Calculated properties

Crystal, Space group, Functional, Remark, Result, measured
InSnTe, "R-3m, No. 166", HSE06, -, computed band gap 0.33 eV, -
Ta3O7F, "Amm2, No. 38", r²SCAN+rVV10, -, frequency of the lowest-lying optical mode 22 1/cm; maximum zone-center phonon frequency with LO-TO splitting 1029 1/cm, -
Sc2PbC, P63/mmc, isotropic Eliashberg theory in PBEsol, -, superconducting critical temperature Tc from the isotropic Eliashberg equations 0.0 K, -
Tl2SrO2, P-3m1, r²SCAN, without LO-TO splitting, highest phonon wavenumber at q = 0 (without LO–TO splitting) 426 1/cm, -
TaSbO4, "C2/c, No. 15", DD-RSH-CAM with spin-orbit coupling, -, computed band gap 3.98 eV, TaSbO4 (phase not stated): band gap = 3.7 eV (powder)
cesium tetrabromopalladate, "P4/mmm, No. 123", r²SCAN+rVV10, -, electric field gradient Vzz at the Br site 37.45 10²¹ V/m²; asymmetry parameter of the electric field gradient at the bromine site 0.20; ν_NQR(⁷⁹Br) 140.65 MHz; CQ(⁷⁹Br) 279.53 MHz, -
Na2H(OH), "Cm, No. 8", r²SCAN, -, volume 11.3 Å³/atom, -
Zr4CN3, "I4/mmm, No. 139", r²SCAN, -, formation enthalpy -1.75 eV atom⁻¹, -
BaAu2GeS4, I222, HSE06, -, computed band gap 1.55 eV, -
Tl2PbZrS4, "C2/c, No. 15", r²SCAN, -, volume 26.0 Å³/atom, "volume = 25.31 Å³/atom (296 K, diffraction)"
Dy3WO6(BO3), P63, r²SCAN, -, formation enthalpy -3.36 eV atom⁻¹, -
NaZnP, P4/nmm, optB86b-vdW, -, formation enthalpy -0.43 eV atom⁻¹, -